Computed values

Experiment gives Nb5Te4 (I4/m) a volume of 21.63 Å³/atom (diffraction).
Task: estimate the DFT-PBEsol result for Nb5Te4 [I4/m].
Answer: volume 21.1 Å³ per atom